First-principles data

## ordered W0.75Mo0.25Ge0.5Si1.5 in C2/m, biaxial ε∥ = -1%, (100) plane
PBE results
density of states N(E) averaged over approximately EF ± 0.4 eV: 0.166 states/eV per atom
strain-induced change in total energy: 4.481 meV atom⁻¹
mean in-plane normal stress in the tension-positive convention: -5.073 GPa

## hexagonal BN, 1 GPa
r2SCAN+rVV10 results
electron effective mass: 0.51 m₀

## simple cubic Sn
PET-MAD-S 1.6 (machine-learned potential) results
volume: 28.6 Å³/atom
measured: Sn (I41/amd): volume 27.06 Å³/atom (298 K, diffraction)

## NbRu in P4/mmm, +2.4% uniaxial strain along [110]
PBEsol results
remark: doubtful
strain-induced change in total energy: 3.993 meV atom⁻¹

## TiHf2Si6 in C222
SCAN results
density of states N(E) averaged over approximately EF ± 0.2 eV: 0.356 states/eV per atom

## In2GaN3 in Cm
GFN1-xTB (tight binding) results
volume: 15.7 Å³/atom

## Cd7SeSTe5 in Cm
SCAN results
hole effective mass (harmonic mean over directions): 0.188 m₀

## gamma-Ge3N4 in Fd-3m
PBE+D3(BJ) results
heat of formation: -0.07 eV atom⁻¹
measured: Ge3N4 (phase not stated): formation enthalpy -15.1 kcal/mol (298 K)

## Sn2S3Se in Imm2, -0.75% biaxial strain in the (001) plane
PBEsol results
volume: 23.7 Å³/atom

## ordered MoSe1.25S0.75 in Cm
LAK results
remark: doubtful
electron effective mass: 0.68 m₀

## SiCO4 in P21
SevenNet-0 (machine-learned potential) results
volume: 11.1 Å³/atom

## TiFeCoNi in P4mm, cell parameters taken from TiFeCoPt
PBE results
magnetic moment per atom: 0.85 Bohr magnetons per atom

## WS2, two-dimensional crystal, -0.5% in-plane biaxial strain
PBEsol results
calculated smallest valence-to-conduction band gap at the same k-point: 2.017 eV

## NiAl in C2/m, biaxial ε∥ = +2%, (010) plane
PBEsol results
volume: 12.5 Å³/atom
measured: unstrained NiAl (Pm-3m): volume 11.96 Å³/atom (diffraction)

## V3PdCu3Mg in P4mm
PET-MAD-S 1.6 (machine-learned potential) results
Hill shear modulus: 47.40 GPa
Young's modulus E in the Hill approximation: 126.4 GPa
elastic tensor component C11: 162.2 GPa
elastic tensor component C12: 112.0 GPa
elastic tensor component C13: 111.5 GPa
elastic tensor component C33: 145.7 GPa

## ordered W0.5Mo0.5Se2 in P-6m2, under biaxial strain of +1.5% in the (0001) plane, other dimensions fixed
PBE+D3(BJ) results
calculated smallest valence-to-conduction band gap at the same k-point: 1.187 eV
measured: unstrained W0.5Mo0.5Se2 (alloy, P63/mmc): smallest direct gap 1.6 eV (80 K, reflectance)

## TiSnSi2O8 in C2, cell parameters taken from SnSi2GeO8
rSCAN results
calculated bandgap: 4.23 eV

## Zn3Sn2Te5 in C2/m
PBEsol results
density of states N(E) averaged over approximately EF ± 0.2 eV: 0.233 states/eV per atom

## Pb3HgS3Se in Pm
PBEsol results
remark: doubtful: the gap is so narrow that the bands may be inverted
electron effective mass: 0.38 m₀

## RuRh2Co3 in P3m1
LAK results
density of states N(E) averaged over approximately EF ± 0.2 eV: 0.930 states/eV per atom
spin polarisation in the vicinity of the Fermi level: -15.39 %
maximum spin magnetic moment on a single atom: 2.085 Bohr magnetons

## TiMoTe4 in P-6m2
rev-vdW-DF2 results
heat of formation: -0.40 eV atom⁻¹

## ordered Mo0.5W0.5N in P-6m2, P-6m2 ordered phase, 6% dissimilar pairs
PET-OMAD-S (machine-learned potential) results
heat of formation: -0.51 eV atom⁻¹

## GeSi2 in P-3m1, -2.4% [1-100] uniaxial strain
GFN1-xTB (tight binding) results
strain-induced change in total energy: 4.704 meV atom⁻¹
σ (uniaxial, tension positive): -2.748 GPa

## Al6P5As in P3m1, on the lattice of Ga6P5As
HSE06@PBE results
calculated bandgap: 2.34 eV